Simulation summary

Calculations on lithium silver fluoride (Li₂AgF₆) (P4₂/mnm, No. 136) with PBE0 yield a calculated least direct gap of 3.12 eV, a density of 3.78 g/cm³ and an energy above competing phases of 51 meV/atom. With HSE06, we obtain for SbI₂F (P1̄, No. 2) a calculated least direct gap of 2.93 eV. With r2SCAN+rVV10, we obtain for Al₂SeF₄ (P2₁, No. 4) a calculated least direct gap of 3.57 eV. With HSE06, we obtain for Sr₇Sn(BO₃)₆ (R3̄, No. 148) a calculated least direct gap of 5.76 eV. With HSE06, we obtain for SrSmCrRuO₆ (P2₁, No. 4) (remark: 4f levels left out) a calculated least direct gap of 1.37 eV. With r²SCAN, we obtain for SrPtAs2O5 (Pnma) a calculated least direct gap of 3.13 eV. When MgF2 (P42/mnm) is measured, the band gap is 12.4 eV (reflectance). Calculations on MgF2 (Cmcm) with HSE06 yield a calculated least direct gap of 8.27 eV. With r2SCAN+rVV10, we obtain for LiBi2VO6 (Cc) a calculated least direct gap of 2.89 eV. With r²SCAN, we obtain for lanthanum gold indium oxide (LaAu₂InO₄) (P1̄, No. 2) a calculated least direct gap of 1.71 eV. Calculations on scandium gallium titanium oxide (Sc₂GaTiO₆) (Pna2₁, No. 33) with HSE06 yield a calculated least direct gap of 2.63 eV and a density of 4.35 g/cm³. Calculations on sodium thulium antimonide (Na₃TmSb₂) (Ia3̄, No. 206) with HSE06 (remark: 4f levels left out) yield a calculated least direct gap of 2.12 eV and a calculated band gap with spin-orbit coupling of 1.87 eV. Calculations on zirconium niobium molybdenum sulfide (ZrNbMoS₅) (Cmcm, No. 63) with r2SCAN+rVV10 yield a calculated least direct gap of 0.32 eV.